Calculated properties

formula	space group	case	method	result	lab value
AgTaN2	I-42d	(111) surface	DFT (r2SCAN)	surface energy 1.68 J/m^2	-
orthorhombic ZnBaO2 (150)	Cmcm, no. 63	-	DFT (r2SCAN)	surface energy 0.74 J/m^2	-
monoclinic BaGe7N10 (010)	Pc, no. 7	atoms: as cut	r2SCAN+rVV10	semi-local DFT ionization potential (IP) 5.06 eV; electron affinity at the semilocal level 2.16 eV	-
tetragonal ZnPd6Ta	P4/mmm, no. 123	-	DFT (r2SCAN)	incompressibility 191 GPa	-
tetragonal ZnIr4Sc3 (111)	P4/mmm, no. 123	-	DFT (r2SCAN)	work function 4.13 eV	-
monoclinic HgAg2GeS4	Pc, no. 7	-	r2SCAN+rVV10	V/N 22.8 Å^3/atom	-
rhombohedral Al3GaO6	R-3, no. 148	-	hybrid DFT (HSE06)	computed band gap 6.95 eV	Al3GaO6 (alloy, R-3c): band gap 7.88 eV (film, XPS energy-loss onset)
xenotime YPO4	I41/amd, no. 141	-	HSE06, of the electrons alone, at long wavelengths	double refraction 0.099; refractive index (RI) 1.734	size of the birefringence 0.096 (xenotime), refractive index 1.72
monoclinic ZnMg2Te3	Cc, no. 9	-	the study of doping limits (r2SCAN+rVV10, against HSE06's band edges)	upper limit of the Fermi level under n-type doping, measured down from the CBM 0.46 eV; p-type doping limit relative to the valence band maximum 0.05 eV; larger of the n-type and p-type doping limits 0.46 eV	-
tetragonal GaCuFe (110)	P4/nmm, no. 129	-	DFT (r2SCAN)	surface energy 1.31 J/m^2	-
orthorhombic ZnMgTeSe	I212121, no. 24	-	r2SCAN+rVV10	incompressibility 51 GPa	-
tetragonal Bi2MgCa	P4/nmm, no. 129	-	r2SCAN+rVV10	V/N 29.4 Å^3/atom	-
orthorhombic TiBaO3	-	Li_i defect	the study of a defect (r2SCAN, against HSE06's band edges, with one trapped carrier's self-interaction removed)	defect formation energy (DFE) with E_F at the center of the band gap, under defect-favoring growth conditions -0.15 eV; interstitial E_f at E_F = E_g/2 (elemental chemical potential) -0.56 eV	-
orthorhombic ZnAuZr2	Pmmn, no. 59	-	DFT (r2SCAN)	enthalpy of formation -0.41 eV atom⁻¹	-
monoclinic PrSrLiTeO6	Cm, no. 8	-	DFT (r2SCAN)	enthalpy of formation -2.54 eV atom⁻¹	-
monoclinic HgMg5O6 (10-1)	C2/m, no. 12	atoms: as cut	DFT (r2SCAN)	semi-local DFT ionization potential (IP) 4.31 eV; electron affinity at the semilocal level 2.16 eV	-
rhombohedral Al2SrSb2O7	R-3, no. 148	-	hybrid DFT (HSE06)	computed band gap 4.40 eV	-
tetragonal Al5Mn2Ti (114)	I4/mmm, no. 139	-	DFT (r2SCAN)	surface energy 1.55 J/m^2	-
tetragonal CaSiP2	P41212, no. 92	-	DFT (r2SCAN)	incompressibility 65 GPa	-
wurtzite SiC	-	Rh_Si defect	r2SCAN, against HSE06's band edges	position of the defect's donor level below E_CBM 1.46 eV; E_A − E_V 2.31 eV; deepest defect energy level (above the VBM or below the CBM, whichever is closer) 1.46 eV	-
Zr3WN6	Iba2	-	DFT (r2SCAN)	V/N 12.7 Å^3/atom	-
Mg2InN	P63/mmc	-	DFT (r2SCAN)	elastic shear modulus 24 GPa; E 65 GPa	-
monoclinic WHg3Cu8Si4Te8Se8	C2, no. 5	-	r2SCAN+rVV10	V/N 24.6 Å^3/atom	-
orthorhombic SnNi6Sb	Pmm2, no. 25	-	DFT (r2SCAN)	net magnetization 0.00 μB/atom	-
tetragonal LiBSe2 (110)	I-42d, no. 122	-	DFT (r2SCAN)	surface energy 0.27 J/m^2	-
trigonal TiLaSbO6	P312, no. 149	-	r2SCANh	computed band gap 4.45 eV	-
cubic ZnBe4Ru	F-43m, no. 216	-	DFT (r2SCAN)	net magnetization 0.00 μB/atom	-
Suzuki-type Li6MgCl8	Fm-3m	-	r2SCAN+rVV10	enthalpy of formation -2.15 eV atom⁻¹	-
Ni4Be3Ge	P4/mmm	(113) surface, no spin	r2SCAN+rVV10	work function 4.88 eV	-
monoclinic FeSiB	C2/m, no. 12	double counting: fixed, kelvin: 600	r2SCAN+DMFT at 600 K with a fixed double counting	minimum of the magnetic-ion character at the VBM and at the CBM (DMFT, 0 if gapless or if the gap is set by a wide band) 0.00 %	-
orthorhombic SnAg2SrS4	I222, no. 23	-	the study of doping limits (r2SCAN, against HSE06's band edges)	upper limit of the Fermi level under n-type doping, measured down from the CBM 0.74 eV; p-type doping limit relative to the valence band maximum -0.97 eV	-
monoclinic Ga2Ag2Se3S	C2, no. 5	Cu_i defect	the study of a defect (r2SCAN, against HSE06's band edges)	defect formation energy (DFE) with E_F at the center of the band gap, under defect-favoring growth conditions 1.22 eV; interstitial E_f at E_F = E_g/2 (elemental chemical potential) 0.91 eV	-